HSE06 run on orthorhombic Ca₂Co₂BSi (No. 71), -3% isotropic strain within the (100) plane finished: mean density of states in a window of roughly ±0.2 eV centred on E_F = 0.282 states/eV per atom, average in-plane stress (tensile positive) = -5.612 GPa
rSCAN run on orthorhombic titanium niobium tungsten nitride TiNbW₂N₄ (No. 25) finished: mean density of states in a window of roughly ±0.2 eV centred on E_F = 0.303 states/eV per atom
r2SCAN+rVV10 run on cubic rubidium technetium fluoride RbTcF₆ (No. 225) finished: cell volume per atom = 25.0 Å3/atom
MACE-MPA-0 (machine-learned potential) run on tetragonal lanthanum indium nitride LaInN (No. 129) (remark: without LO-TO splitting) finished: maximum zone-center phonon frequency (no LO-TO splitting) = 395 1/cm
HSE06 run on orthorhombic ordered InP₀.₇₅Sb₀.₂₅ (No. 38) finished: calculated E_gap = 0.32 eV
PBEsol run on tetragonal rubidium beryllium arsenide RbBe₄As₃ (No. 123) finished: formation energy per atom = -0.25 eV atom⁻¹
r2SCAN+rVV10 run on tetragonal Sc-Co-Ni compound Sc₅Co₄Ni (No. 123) finished: cell volume per atom = 15.3 Å3/atom
r²SCAN run on Al2InGa2As5 (Cm), -2.4% biaxial strain in the (010) plane finished: calculated E_gap = 1.24 eV
r²SCAN run on orthorhombic ZrSi₂C₃ (No. 44), lattice parameters set to TiSi₂C₃ values finished: lowest zone-centre optic mode frequency (negative when imaginary) = 168.6 1/cm
r2SCAN+D3(BJ) run on monoclinic ordered Al₀.₅Ga₀.₅Te₀.₂₅Se₀.₅S₀.₂₅ (No. 6) finished: cell volume per atom = 25.7 Å3/atom
PBEsol run on tetragonal Cs₂Li₄Br₅Cl (No. 121), [100]–[001] shear strain: +2.4% finished: strain energy per atom = 0.618 meV/atom, shear stress component = 0.293 GPa
r²SCAN run on Cd6S3Se2Te (R3m) (remark: without LO-TO splitting) finished: maximum zone-center phonon frequency (no LO-TO splitting) = 289 1/cm
r²SCAN run on cadmium germanium diphosphide chalcopyrite finished: calculated E_gap = 1.25 eV [measured: band gap = 1.8 eV (chalcopyrite, 298 K)]
PBEsol run on orthorhombic Mg-Sc-Hf-Ti compound Mg₃Sc₆HfTi₂ (No. 65) (remark: doubtful: it relaxed to a cell whose proportions differ from the given one's by over 8%) finished: cell volume per atom = 21.7 Å3/atom
r2SCAN+SOC run on hexagonal Ti-Ni-Ga compound TiNiGa (No. 189), -0.5% isotropic strain within the (10-10) plane finished: calculated E_gap = 0.00 eV
PBEsol run on rhombohedral lutetium sesquisulfide (No. 148) finished: cell volume per atom = 23.9 Å3/atom
r²SCAN run on rhombohedral ordered In₀.₂₅Al₀.₇₅As₀.₅Sb₀.₅ (No. 160) finished: formation energy per atom = -0.37 eV atom⁻¹
r²SCAN run on BaSrAsSbO6 (Cm) finished: formation energy per atom = -2.12 eV atom⁻¹
PBEsol run on cubic sodium hexafluoroniobate(V) (No. 225), lattice parameters set to InNbF₆ values (remark: without LO-TO splitting) finished: maximum zone-center phonon frequency (no LO-TO splitting) = 639 1/cm
WC run on V2Ni2PtPd (Pmm2), -1% biaxial strain in the (100) plane finished: mean density of states in a window of roughly ±0.2 eV centred on E_F = 0.838 states/eV per atom, strain energy per atom = 3.303 meV/atom, average in-plane stress (tensile positive) = -4.414 GPa
r²SCAN run on orthorhombic cesium silver chloride CsAg₂Cl₃ (No. 71) finished: CBM effective mass = 0.37 m0
LDA run on tetragonal bismuth oxytelluride (No. 139), +0.8% isotropic strain within the (001) plane finished: mean density of states in a window of roughly ±0.2 eV centred on E_F = 0.068 states/eV per atom
optB88-vdW run on orthorhombic potassium metaniobate, +0.8% isotropic strain within the (010) plane finished: cell volume per atom = 13.4 Å3/atom [measured: unstrained KNbO3 (Amm2): volume = 12.94 Å³/atom (diffraction)]
EAM (force field) run on hexagonal Ta-Au-Al compound TaAu₂Al (No. 194) (remark: doubtful: it relaxed to a cell whose proportions differ from the given one's by over 8%; without LO-TO splitting) finished: maximum zone-center phonon frequency (no LO-TO splitting) = 254 1/cm
HSE06+D3 run on Ga2Br4ICl (Cm) finished: calculated smallest valence-to-conduction band gap at the same k-point = 3.411 eV
vdW-DF3-opt1 run on Na2Ca2PAs (P4mm) finished: formation energy per atom = -0.78 eV atom⁻¹
r²SCAN run on MgZnSSe (Pmm2), +2% biaxial strain in the (001) plane, other dimensions held finished: calculated E_gap = 2.51 eV
SOGGA run on AlB2-type zirconium boride, [11-20]–[1-100] shear strain: +6.75% finished: lowest zone-centre optic mode frequency (negative when imaginary) = 439.5 1/cm
PET-OMAD-S (machine-learned potential) run on In3B2AsSb4 (R3m) (remark: doubtful: the cell isn't fully relaxed) finished: Voigt–Reuss–Hill shear modulus = 9.85 GPa, Hill-averaged Young's modulus = 27.91 GPa, elastic stiffness coefficient c11 = 75.14 GPa, elastic stiffness coefficient c12 = 37.77 GPa, elastic stiffness coefficient c13 = 40.14 GPa, elastic stiffness coefficient c33 = 128.4 GPa
SevenNet-0+D3(BJ) (machine-learned potential) run on antifluorite magnesium methanide, +1.5% isotropic strain within the (001) plane finished: cell volume per atom = 13.1 Å3/atom
r2SCAN+D3(BJ) run on Ti2CSi (Pmc21) finished: formation energy per atom = -0.60 eV atom⁻¹
PBEsol run on tetragonal Ca-Ti-Cu compound CaTi₂Cu₃ (No. 123), lattice parameters set to CaTi₂Ir₃ values finished: nearest-neighbor distance averaged over all atoms = 2.681 Å, mean distance between the Cu site and its first-shell neighbors = 2.748 Å